- CrPb (space group P6₃/mmc), using the CrSb cell parameters: WC magnetic moment per atom 1.41 μB/atom
- MgCuO2 (space group Ama2): r2SCAN meta-GGA magnetic moment per atom 0.25 μB/atom
- PS₃Ti (space group R3̄), -1% isotropic strain within the (0001) plane: DFT-LDA magnetic moment per atom 0.06 μB/atom
- B₆Eu (space group Pm3̄m): revPBE+U magnetic moment per atom 1.00 μB/atom; vs experiment: net moment 1 μB/atom